Computed values

bismuth telluride (space group R-3m, rhombohedral) (start: r²SCAN) was studied in G₀W₀@r2SCAN, where its least direct gap by G0W0 from r2SCAN equals 0.65 eV and its excess of the least direct gap over the band gap by G0W0 from r2SCAN equals 0.00 eV. Measurements on it find a smallest direct gap of 0.18 eV.

Within the study of adsorption in HSE06+D4 (starting from r2SCAN's structures), the (010) surface of calcium orthostannate (space group Pbam, orthorhombic) is found to have an adsorption energy of H by HSE06+D4 of 0.15 eV.

The (211) surface of CuMnNiO4 (space group P4_322, tetragonal) was studied in r2SCAN+U, where its surface energy equals 1.41 J/m².

Within r²SCAN, B4MoTi3 (space group Pm, monoclinic) is found to have a volume of 10.4 Å³ per atom.

BaGa5Pt2 (space group Immm, orthorhombic) was studied in r²SCAN, where its magnetic moment equals 0.00 μB per atom.

Mn4Si2Tb (space group Cmmm, orthorhombic) was studied in r²SCAN, where its volume equals 15.6 Å³ per atom.

Sc15W16SbN48 (space group R3) was studied in r2SCANh, where its calculated band gap equals 1.02 eV.

Ba3CF7O3Sc (space group Cmcm, orthorhombic) was studied in HSE, where its calculated band gap equals 7.16 eV.

BaCu3Ga2 (space group Cmcm, orthorhombic) was studied in r²SCAN, where its volume equals 18.4 Å³ per atom.

Within r2SCAN+rVV10, the (100) surface of BiLaO4 (space group P2_1/c, monoclinic) is found to have a surface energy of 1.03 J/m².

BiIn2P (space group I-42d, tetragonal) was studied in HSE06 with spin-orbit coupling, where its calculated band gap equals 0.06 eV.

calcium magnesium metasilicate diopside was studied in r2SCAN+U, where its volume equals 11.0 Å³ per atom. Measurements on it find a volume of 10.98 Å³/atom (diffraction).

Ca3Ga3Rh (space group C2/m, monoclinic) was studied in r²SCAN, where its calculated band gap equals 0.00 eV.

Ca2F5NSr2 (space group Immm, orthorhombic) was studied in HSE, where its calculated least direct gap equals 3.27 eV.

Within r²SCAN, Ag2Ba2Sn (space group C2/c, monoclinic) is found to have a density of 6.54 g/cm³, an energy above competing phases of 25 meV/atom, a cohesive energy of 3.10 eV/atom and a states at Fermi level of 0.10 per eV per atom.

Within r²SCAN, CDyMn2Si (space group Cmcm, orthorhombic) is found to have a gain of a non-collinear order over the lowest collinear one of 20.2 meV per magnetic atom, a gain of a non-collinear order with the crystal held of 26.6 meV per magnetic atom, a gain of a non-coplanar order over the lowest flat or collinear one of 0.0 meV per magnetic atom, a gain of the lowest order found, collinear or not, over the try's own of 20.2 meV per magnetic atom, an angle between the nearest spins that lie on no one line of 97 ° and a lead of the lowest order, collinear or not, over parallel spins of 43 meV per magnetic atom.

Nd(HCO2)3 (space group R3m) was studied in r2SCAN+rVV10, where its volume equals 10.0 Å³ per atom. When it is measured, the volume is 10.12 Å³/atom (296 K, diffraction).

The (10-1) surface of Be8BiCd8P31Sn16 (space group P1, triclinic) was studied in r²SCAN, where its surface energy equals 0.77 J/m².

Within r2SCAN+U+rVV10, VMo7Br16Cl8 (space group Cm) (remark: the magnetic order is undecided) is found to have a largest atomic moment of 2.12 μB, a magnetisation of 0.06 T and a lead of parallel spins over the best other order of -102 meV per magnetic atom.

Within r²SCAN, the (023) surface of Y5Co2Te2 (space group Cmcm) is found to have a surface energy of 0.80 J/m².

The (0001) surface of Cu2Mn3NiO8 (space group R-3m, rhombohedral) was studied in r²SCAN, where its adsorption energy of H by r2SCAN equals -0.33 eV, its adsorption energy of CH3 by r2SCAN equals 0.32 eV and its adsorption energy of H less that of CH3 by r2SCAN equals -0.64 eV.

Within GGA-PBEsol, Nb3B4 (space group Immm) is found to have a magnetic moment of 0.00 μB per atom.

Within HSE, BiMg7O48Ta16 (space group Fmmm, orthorhombic) is found to have a formation energy of -2.88 eV per atom.

Within r²SCAN, C5MgSc8 (space group C2/m, monoclinic) is found to have a formation energy of -0.55 eV per atom.